First-principles data

- Ru-Co-Ni compound Ru4CoNi3 (Imm2, orthorhombic): PET-OMat-S (machine-learned potential) lowest Γ-point phonon frequency excluding acoustic modes (imaginary reported as negative) 110.3 cm-1
- C6I2N4S2 (P21/c, monoclinic), at 6 GPa: HSE06+D3 cell parameter a 3.653 Å, unit cell dimension b 7.141 Å, lattice parameter c 15.62 Å, mass per unit volume 3.708 g cm⁻³, mean nearest-neighbor separation 1.482 Å, average distance from the I site to its first coordination shell 2.035 Å
- Ag-Pd-Ni-Ga compound AgPdNiGa (Pmmm, orthorhombic): LDA (remark: doubtful) average Fermi velocity 3.681 10⁵ m/s
- Li5NI2 (Immm, orthorhombic): PBEsol (remark: doubtful) me* 0.43 m_e
- Mg3P2O8 (Cmce, orthorhombic): HSE06 calculated energy gap 7.1 eV
- C5H5NO3S (P21/c), at 2 GPa: PET-OMat-S+D3(BJ) (machine-learned potential) (remark: without LO-TO splitting) highest optical phonon frequency at Γ 3228 cm-1
- scandium hafnium arsenide Sc5Hf3As8 (R-3m, rhombohedral): PBEsol cell volume per atom 19 Å^3/atom
- C6H2F4O2 (P21/c, monoclinic), (010)-plane biaxial strain: +1%: PET-MAD-S 1.6+D3(BJ) (machine-learned potential) (remark: without LO-TO splitting) highest optical phonon frequency at Γ 3407 cm-1
- ZrTa3C2 (C2/m): r2SCAN mass per unit volume 12.55 g cm⁻³, mean nearest-neighbor separation 2.209 Å, cell parameter a 10.09 Å, unit cell dimension b 6.316 Å, lattice parameter c 7.413 Å, ∠(a, c) of the conventional cell 132.5 degrees
- barium strontium indium arsenide Ba2SrIn2As4 (C2/m, monoclinic), (001)-plane biaxial strain: +1.6%: r2SCAN cell volume per atom 31 Å^3/atom
- magnesium gold phosphide MgAuP (P63/mmc, hexagonal): rSCAN D(E) averaged from about 0.2 eV below to about 0.2 eV above EF 0.152 states/eV per atom
- Fe5Ga2Si (I4/mmm): TM (remark: doubtful: it includes the strain energy of another functional's geometry) ΔHf -0.3 eV/atom
- barium aluminum indium oxide BaAl2In2O7 (P63/m, hexagonal), at 4.5 GPa: AM05 me* 0.37 m_e
- chromium tungsten nitride CrWN2 (Pmm2, orthorhombic): r2SCAN D(E) averaged from about 0.2 eV below to about 0.2 eV above EF 0.637 states/eV per atom, average Fermi velocity 3.266 10⁵ m/s
- NaYO2 (sodium yttrium oxide) (R-3m, rhombohedral): PBEsol cell volume per atom 14 Å^3/atom [measured: NaYO2 (C2/c): volume 13.62 Å³/atom (diffraction)]
- U-Pt-Al compound UPt2Al3 (P6/mmm, hexagonal): r2SCAN (remark: not the ground state) D(E) averaged from about 0.2 eV below to about 0.2 eV above EF 0.555 states/eV per atom, DOS spin polarization near EF 33.65 %, largest atomic spin magnetic moment 2.384 μ_B